Calculated properties

Calculations on rhombohedral praseodymium orthoaluminate with r²SCAN+rVV10 (remark: 4f levels left out) yield a computed E_g of 4.4 eV.
With HSEsol, we obtain for Ag8In8Te7Se8I (C2) a computed E_g of 0.0 eV.
With HSE06+D3, we obtain for aluminium monosulfide (AlS) (P6₃/mmc, No. 194) a computed E_g of 2.0 eV.
With GW (G0W0@r²SCAN), we obtain for Li5AlSi2O8 (C2) a computed E_g of 8.4 eV.
Calculations on Y₃S₂ (R3̄m, No. 166) with DFT (r2SCAN) yield a computed E_g of 0.0 eV.
With hybrid DFT (HSE06), we obtain for Ba₄BiO₆ (R3̄c, No. 167) a computed E_g of 0.4 eV.
Calculations on ullmannite-type BiIrSe with DD-r²SCANH with spin-orbit coupling yield a computed E_g of 0.8 eV.
Calculations on lanthanum orthoantimonate (LaSbO₄) (P2₁/c, No. 14) with hybrid DFT (HSE06) yield a computed E_g of 5.0 eV.
Calculations on TlCuHfSe3 (Cmcm) with hybrid DFT (HSE06) yield a computed E_g of 1.2 eV.
Calculations on PdSi15C16 (Cm) with hybrid DFT (HSE06) yield a computed E_g of 1.1 eV.
Calculations on ordered Cd₀.₅Zn₀.₅S (P4̄m2, No. 115) with G0W0 with spin-orbit coupling yield a computed E_g of 2.9 eV.
Calculations on Bi3AlO6 (Cmc21) with hybrid DFT (HSE06) yield a computed E_g of 3.6 eV.
Calculations on monoclinic distrontium silicate with hybrid DFT (HSE06) yield a computed E_g of 6.3 eV.
With DD-r²SCANH with spin-orbit coupling, we obtain for CsAgPSe₃ (P2₁/c, No. 14) a computed E_g of 3.0 eV. Measurements on CsAgPSe3 (P21/c) find a band gap of 2.55 eV (powder, 295 K, diffuse reflectance).
With DD-r²SCANH, we obtain for SiC₆P₂H₁₈Cl₄ (P2₁/c, No. 14) a computed E_g of 7.3 eV.
With hybrid DFT (HSE06), we obtain for SrMgO2 (Pnma) a computed E_g of 5.3 eV.